Simulation summary

Ge3Sn [P3m1] by optB88-vdW → V/N 27.2 Å^3/atom
orthorhombic tridymite (silicon(IV) oxide) [C222_1] by Vashishta (force field) → V/N 14.4 Å^3/atom [measured: volume = 15.08 Å³/atom (diffraction)]
InAl2N3 [P3m1], +2% uniaxial strain along [0001] by DFT-r2SCAN (remark: without LO-TO splitting) → ω_max(Γ) 780 cm^-1
Sc2Cd [Cmcm] by DFT-PBEsol → E_f -0.22 eV atom⁻¹
K2CaCd2Te4 [C2/m] by DFT-PBEsol → softest optical mode frequency at q = 0 (negative if unstable) 39.31 cm^-1
Cu2NiSiSe2Te2 [C2] by PET-OMat-S (machine-learned potential) → bulk modulus K 62 GPa
ZrSe3 [P21/m], +1.5% biaxial strain in the (001) plane by HSE06+D3(BJ) → theoretical energy band gap 0.93 eV [measured: unstrained ZrSe3 (ZrSe3 type, P21/m): optical gap = 1.2 eV (optical absorption)]
Al3B2As4Sb [R3m] by PET-MAD-S 1.6 (machine-learned potential) → arithmetic mean of the Voigt and Reuss shear moduli 46.15 GPa, VRH Young's modulus 115.7 GPa, elastic stiffness c11 131.3 GPa, elastic stiffness c12 39.63 GPa, elastic stiffness c13 45.05 GPa, elastic stiffness c33 191.8 GPa
SrPdO3 [P6_3mc] by DFT-r2SCAN → theoretical density 5.769 g/cm³, average nearest-neighbor distance 2.112 Å, a-axis length 5.500 Å, lattice constant c 5.320 Å, avg. distance from Sr to its 9 NNs 2.752 Å
CaGeF6 [R-3], on the lattice of SrGeF6 by HSEsol+SOC (remark: doubtful) → theoretical direct gap Eg,dir 8.729 eV
ZrTiZnIn [P4mm] by PET-OMat-S (machine-learned potential) → elastic stiffness c44 70.31 GPa, νH 0.308, aggregate compressional wave velocity VP 4.629 km/s, transverse acoustic velocity vT in polycrystalline form 2.440 km/s, Debye temperature derived from elastic moduli 304.9 K
Sr3CaSiGeO8 [C2] by HISS → bulk modulus K 93 GPa